Computed values

## NbTi4N5 in R-3m, rhombohedral, uniaxial [0001] strain of +1.6%
GFN1-xTB (tight binding) results
strain energy: 1.845 meV atom⁻¹
axial stress under uniaxial loading (tensile positive): 4.167 GPa

## Eu6AgIn in P-6m2
DFT (PBEsol) results
mass per unit volume: 7.723 g/cm³
average nearest-neighbor distance: 3.397 Å
lattice constant a: 7.076 Å
cell parameter along the c axis: 5.626 Å
⟨dNN⟩ (Ag site, 12-fold coordination): 3.483 Å

## SnGa5Mn4 in P4/m, tetragonal
DFT (PBE) results
formation energy: 0.0 eV per atom

## FeCoPtNi in Pmmm
DFT (PBEsol) results
mean density of states in a window of roughly ±0.2 eV centred on EF: 0.720 states/eV per atom
spin polarization ratio near the Fermi energy: -42.43 %
largest local magnetic moment (spin contribution): 2.830 Bohr magnetons

## BiSnSbTe4, sheet, ΔL/L0 = +3% along the in-plane direction orthogonal to a shortest lattice vector, other dimensions clamped
DFT (PBEsol) results
electron effective mass m*: 0.11 m₀

## Zn3P2 in Pn-3m, cubic, pressure: 8 GPa
DFT (PBE) results
atomic volume: 17 Å³/atom
expt.: Zn3P2 (P42/nmc) at ambient pressure: volume 18.59 Å³/atom (diffraction)

## 3R-WS2 in R3m, rhombohedral, uniaxial [11-20] strain of -0.8%
HSE06@PBE results
theoretical smallest direct gap: 2.501 eV
expt.: unstrained WS2 (3R, R3m): smallest direct gap 2.06 eV (77 K, A exciton transition energy, exciton binding not added)

## CdAu2Pt2Ge in P-6m2, hexagonal, pressure: 4.5 GPa
r2SCAN meta-GGA results
mean density of states in a window of roughly ±0.2 eV centred on EF: 0.366 states/eV per atom

## Ni4PtFe in P3m1, trigonal, +1% (0001) biaxial strain, out-of-plane dimension fixed
EAM (force field) results
strain energy: 2.749 meV atom⁻¹
mean in-plane stress (negative in compression): 3.692 GPa

## RuMoWTa in F-43m, cubic, ε_biax = +3% in the (001) plane
MACE-MPA-0 (machine-learned potential) results
strain energy: 34.49 meV atom⁻¹
mean in-plane stress (negative in compression): 11.44 GPa

## VTa3Ti4C8 in C2/m, monoclinic
rVV10 results
remark: doubtful: it includes the strain energy of another functional's geometry
formation energy: -0.7 eV per atom

## CuPtCo in P3m1, trigonal, ε_biax = +1.6% in the (0001) plane
DFT (PBE) results
magnetic moment: 0.6 μ_B/atom

## BePbS2 in P-6m2, hexagonal
rev-vdW-DF2 results
atomic volume: 24 Å³/atom

## ZrO2 in Pbcn, orthorhombic
rigid-ion Morse (force field) results
atomic volume: 13 Å³/atom
expt.: ZrO2 (P21/c): volume 11.70 Å³/atom (diffraction)

## Co2Sc2N3Cl3 in P-6m2, hexagonal
SevenNet-l3i5 (machine-learned potential) results
remark: not the ground state
atomic volume: 16 Å³/atom

## ordered Sc0.75In0.25N in Cmmm, orthorhombic, uniaxial [001] strain of +1%
DFT (PBE) results
theoretical VBM–CBM gap: 0.8 eV

## TaHfBa2O6 in P4/mmm, tetragonal, uniaxial [001] strain of -2.4%
DFT (PBE) results
remark: doubtful: the k-mesh, or the interpolation on it, may be too coarse
mean density of states in a window of roughly ±0.2 eV centred on EF: 0.195 states/eV per atom

## Ge2SeTe in Cm, -2% biaxial strain in the (010) plane
r2SCAN meta-GGA results
harmonic average of the effective mass of holes over crystal directions: 0.180 m₀
strain energy: 5.267 meV atom⁻¹
mean in-plane stress (negative in compression): -1.609 GPa

## NaAsSeTe in P3m1, trigonal
mBJ results
remark: doubtful
harmonic average of the effective mass of holes over crystal directions: 0.213 m₀

## Hf3ZrO8 in C2/m
LAK results
atomic volume: 13 Å³/atom

## ScTaCd2As2 in F222, on the lattice of ScTaGa2As2
PBE+SOC results
mean density of states in a window of roughly ±0.2 eV centred on EF: 0.709 states/eV per atom

## ordered In0.2Ga0.6Al0.2N in Cm, monoclinic
DFT (PBE) results
electron effective mass m*: 0.14 m₀

## SnSi4Ge5 in I-4m2
GFN1-xTB (tight binding) results
atomic volume: 24 Å³/atom

## GaAlBAs3 in P63mc
PBE+D3(BJ) results
atomic volume: 18 Å³/atom